DFT results

optB86b-vdW run on Sc₂AsSe in Pmmn, no. 59 finished: density of states within about 0.2 eV of the Fermi level = 0.403 states/eV per atom
WC run on LaYSbBi in R3m, no. 160, uniaxially strained by +2% along [112̄0] finished: density of states within about 0.2 eV of the Fermi level = 0.160 states/eV per atom, mean Fermi velocity = 5.857 10⁵ m/s
r²SCAN run on Hf₂CBi in P6₃/mmc, no. 194 finished: density of states within about 0.2 eV of the Fermi level = 0.414 states/eV per atom, shear modulus (Hill average) = 57.55 GPa, Young's modulus (Hill average) = 151.4 GPa, elastic constant C11 = 199.7 GPa, elastic constant C12 = 129.9 GPa, elastic constant C13 = 83.52 GPa
GGA-PBEsol run on Cu₂GeS₃ in Imm2, no. 44, +4.5% biaxial strain parallel to (100), zero out-of-plane strain finished: density of states within about 0.2 eV of the Fermi level = 0.116 states/eV per atom, energy relative to the unstrained cell = 39.58 meV/atom, mean in-plane stress, positive in tension = 7.168 GPa
GGA-PBEsol run on La3Cu2Sn4 in C2/m, +1% biaxial strain in the (100) plane finished: density of states within about 0.2 eV of the Fermi level = 0.418 states/eV per atom, energy relative to the unstrained cell = 2.394 meV/atom, mean in-plane stress, positive in tension = 1.492 GPa
r²SCAN run on CrPd₂Rh intermetallic in P4/mmm, no. 123 (remark: doubtful) finished: density of states within about 0.2 eV of the Fermi level = 1.316 states/eV per atom, mean Fermi velocity = 3.082 10⁵ m/s, spin polarisation near the Fermi level = 42.59 %, largest spin moment on one atom = 3.338 μB
PBEsol+SOC run on lanthanum iron oxide (LaFeO₃) in R3̄c, no. 167 finished: density of states within about 0.2 eV of the Fermi level = 0.560 states/eV per atom, largest spin moment on one atom = 2.590 μB, largest orbital moment on one atom, in size = 0.060 μB [lab value: LaFeO3 (Pnma): ordered moment 3.77 μB (powder, for Fe, time-of-flight neutron diffraction)]
LDA run on nickel iridium selenide (NiIr₂Se₄) in C2/m, no. 12, uniaxially strained by -2.4% along [001] finished: density of states within about 0.2 eV of the Fermi level = 0.721 states/eV per atom
GGA-PBEsol run on hexagonal WC in P6̄m2, no. 187, uniaxially strained by +1.2% along [11̄00] finished: density of states within about 0.2 eV of the Fermi level = 0.149 states/eV per atom, energy relative to the unstrained cell = 2.623 meV/atom, uniaxial stress, positive in tension = 7.349 GPa, mean Fermi velocity = 5.234 10⁵ m/s
PBEsol+SOC run on U2N2Te in I4/mmm finished: density of states within about 0.2 eV of the Fermi level = 1.556 states/eV per atom, largest spin moment on one atom = 1.575 μB, largest orbital moment on one atom, in size = 1.747 μB
PBEsol+SOC run on yttrium cobalt arsenide (YCo₂As₂) in I4/mmm, no. 139 finished: density of states within about 0.2 eV of the Fermi level = 0.477 states/eV per atom, largest spin moment on one atom = 0.697 μB, largest orbital moment on one atom, in size = 0.044 μB
SOGGA run on TiCuNi3Al in Amm2 finished: density of states within about 0.2 eV of the Fermi level = 0.733 states/eV per atom
GGA-PBEsol run on GeBi2Se4 in R-3m, +1.6% biaxial strain in the (0001) plane, other dimensions held finished: density of states within about 0.2 eV of the Fermi level = 0.462 states/eV per atom, energy relative to the unstrained cell = 4.192 meV/atom, mean in-plane stress, positive in tension = 1.565 GPa
optB88-vdW run on Ta₂W₃Ti₂ intermetallic in R3̄m, no. 166, in the Ta₂W₃Mo₂ lattice finished: density of states within about 0.2 eV of the Fermi level = 1.256 states/eV per atom
MS-B86bl run on PtCd₄ intermetallic in Ccce, no. 68 (remark: doubtful) finished: density of states within about 0.2 eV of the Fermi level = 0.410 states/eV per atom
SOGGA11 run on BaZnPb₂ intermetallic in I4/mmm, no. 139, uniaxially strained by +1% along [110] finished: density of states within about 0.2 eV of the Fermi level = 0.489 states/eV per atom, energy relative to the unstrained cell = 0.136 meV/atom, uniaxial stress, positive in tension = 0.354 GPa